| compound | space group | system | method | result | expt. |
|---|---|---|---|---|---|
| zinc blende ZnS | - | (110) face, thickness t = 7.6 Å | GGA-PBE | electron affinity 3.5 eV | electron affinity 3.8 eV ((110) face, photoemission ionisation energy minus band gap) |
| rhombohedral ordered HgS₀.₅Te₀.₅ | No. 160 | (112̄0) face, thickness t = 4.4 Å | GGA-PBEsol | ionization potential 5.3 eV | - |